First-principles data

Task: estimate the PET-OMat-S (machine-learned potential) result for Na6ZnSn2 in C2/m (+2.4% biaxial strain in the (010) plane).
Answer: V/N 30.1 Å^3/atom
In experiments on unstrained Na6ZnSn2 (C2/m), the volume is 28.26 Å³/atom (293 K, diffraction).

Task: estimate the PBEsol result for C2GeSi in P3m1 (+1% (0001) biaxial strain).
Answer: V/N 11.3 Å^3/atom

Task: estimate the PW91 result for Ag2AuSn in Amm2.
Answer: V/N 19.8 Å^3/atom

Task: estimate the PET-OMAD-S (machine-learned potential) result for AgGaH6K2 in Fm-3m (pressure: 3 GPa).
Answer: V/N 11.0 Å^3/atom

Task: estimate the PBE result for Al10Ho3Ni in Pmmm.
Answer: V/N 19.6 Å^3/atom

Task: estimate the MACE-MPA-0 (machine-learned potential) result for CuMgHBr2 in P2/m.
Answer: V/N 20.7 Å^3/atom

Task: estimate the PBEsol result for silver bismuth sulfide in R-3m (initial space group P-3m1).
Answer: V/N 21.2 Å^3/atom
Measurements on AgBiS2 (P-3m1) find a volume of 22.79 Å³/atom (diffraction).

Task: estimate the CHGNet 0.3.0 (machine-learned potential) result for inverse Heusler CoGeMn2 in F-43m (-0.5% [001] uniaxial strain).
Answer: V/N 11.8 Å^3/atom

Task: estimate the PBE result for FePtNi6 in P4/mmm (+1.5% uniaxial strain along [001]).
Answer: V/N 11.7 Å^3/atom

Task: estimate the MACE-MPA-0 (machine-learned potential) result for GaAlB2N4 in Cm (-3% biaxial strain in the (100) plane).
Answer: V/N 8.0 Å^3/atom

Task: estimate the PET-OMat-S (machine-learned potential) result for lithium niobate in C2/m (+1% (001) biaxial strain).
Answer: V/N 13.4 Å^3/atom
In the lab, unstrained LiNbO3 (R3c) shows a volume of 10.62 Å³/atom (293 K, diffraction).

Task: estimate the PBEsol result for zirconium monosulfide in P4/nmm.
Answer: V/N 17.2 Å^3/atom
Measurements on it find a volume of 19.88 Å³/atom (diffraction).

Q: What does r2SCAN give for Cu2NiAg in F-43m?
A: The V/N is 12.7 Å^3/atom.

Task: estimate the PBEsol result for Al6AsN5 in P3m1.
Answer: V/N 12.3 Å^3/atom

Q: What does PET-OMAD-S (machine-learned potential) give for hexagonal lanthanum oxide (remark: doubtful: it relaxed to a cell whose proportions differ from the given one's by over 8%)?
A: The V/N is 15.8 Å^3/atom.
Measurements on La2O3 (Ia-3) find a volume of 18.62 Å³/atom (diffraction).

Task: estimate the PBEsol result for In2NSb in P-4m2.
Answer: V/N 23.6 Å^3/atom

Q: What does EAM (force field) give for CuNiTi in I4mm (+2% [110] uniaxial strain) (remark: doubtful: it relaxed to a cell whose proportions differ from the given one's by over 8%)?
A: The V/N is 13.6 Å^3/atom.

Q: What does PBEsol give for AlCuMo in Imma (pressure: 12 GPa)?
A: The V/N is 13.9 Å^3/atom.

Task: estimate the PET-OMat-S (machine-learned potential) result for cesium peroxide in Immm (+2% [001] uniaxial strain).
Answer: V/N 27.8 Å^3/atom
Measurements on unstrained CsO (Immm) find a volume of 26.11 Å³/atom (diffraction).

Q: What does AM05 give for GeRb2S3 in C2/m?
A: The V/N is 31.8 Å^3/atom.
In the lab, it shows a volume of 30.40 Å³/atom (296 K, diffraction).

Q: What does PBE give for bismuth tantalate in Cmmm (initial space group P2/m)?
A: The V/N is 14.5 Å^3/atom.
In experiments on BiTaO4 (Pnna), the volume is 13.72 Å³/atom (diffraction).

Task: estimate the PET-MAD-S 1.6 (machine-learned potential) result for Ge5N8Si in I-4 (+0.75% (001) biaxial strain).
Answer: V/N 11.0 Å^3/atom

Task: estimate the rSCAN result for AlGa3N4 in P-43m.
Answer: V/N 11.4 Å^3/atom

Task: estimate the SevenNet-l3i5 (machine-learned potential) result for SrBi2TiO6 in R32.
Answer: V/N 16.5 Å^3/atom

Q: What does LDA give for Al3GaO8Zn2 in Cm?
A: The V/N is 9.8 Å^3/atom.

Q: What does PBEsol give for SiSn3 in P3m1 (-0.75% [0001] uniaxial strain)?
A: The V/N is 30.6 Å^3/atom.

Task: estimate the PBE result for F6MnW in R-3 (-0.8% (0001) biaxial strain).
Answer: V/N 16.3 Å^3/atom

Q: What does PBE give for delta-molybdenum mononitride in P6_3mc (-1% (0001) biaxial strain)?
A: The V/N is 10.0 Å^3/atom.
Experimentally, unstrained MoN (P63mc) has a volume of 10.01 Å³/atom (diffraction).

Task: estimate the PBEsol result for Ta2NbC3 in P-6m2.
Answer: V/N 12.9 Å^3/atom

Q: What does PET-OMat-S (machine-learned potential) give for WMoN2 in P3m1?
A: The V/N is 11.9 Å^3/atom.

Task: estimate the PBEsol result for Cd2HgTe3 in P3m1.
Answer: V/N 34.5 Å^3/atom

Task: estimate the GFN1-xTB (tight binding) result for MoS4W in P-6m2 (remark: doubtful: it relaxed to a cell whose proportions differ from the given one's by over 8%).
Answer: V/N 17.3 Å^3/atom